DFT results

According to DFT (PBE), Mn5Nb5Si6 (P31m) has an electronic DOS in a window of about ±0.4 eV centered on the Fermi energy of 0.797 states/eV per atom, a spin polarisation near the Fermi level of -6.57 % and a maximum atom-resolved spin moment of 2.682 μB. At the DFT (PBE) level, HfMg4O8Sn (P2/m) shows an average nearest-neighbor distance at the 6-coordinate Mg site of 2.168 angstrom. At the DFT (r2SCAN) level, cubic BZO (uniaxial [001] strain of +0.75%) shows a me* of 0.52 m_0. According to PET-MAD-S 1.6 (machine-learned potential), a two-dimensional (2D) nanosheet of TiSe2 (titanium(IV) selenide) (remark: without LO-TO splitting) has an ω_max(Γ) of 313 1/cm. According to DFT (LDA), CdTe3Zn2 (P3m1) has a me* of 0.07 m_0. At the DFT (PBE) level, ordered Ge0.2Si0.8C (R3m) shows a formation energy of -0.13 eV/atom. At the PET-OMat-S (machine-learned potential) level, LiZnPS4 (I-4) (remark: without LO-TO splitting) shows an ω_max(Γ) of 525 1/cm. At the hybrid DFT (HSE06) level, Pd2Sn2TiZr (P-4m2) (P = 6 GPa) shows a calculated minimum direct band gap of 0.808 eV. According to revPBE, Cu2O (Pn-3m) (remark: without LO-TO splitting) has an ω_max(Γ) of 585 1/cm. When it is measured, the highest zone-centre phonon is 605 cm⁻¹ (cuprite, single crystal, infrared reflectance with Kramers-Kronig transformation). At the DFT (r2SCAN) level, HLuO2 (Pmn21) shows a volume per atom of 10.9 Å³/atom. According to optB88-vdW, Ga2InN4Sc (R3m) has a calculated E_gap of 0.94 eV. At the DFT (PBE) level, a two-dimensional (2D) nanosheet of CdCl2 (cadmium(II) chloride) shows a valence band maximum below the vacuum level of 8.05 eV.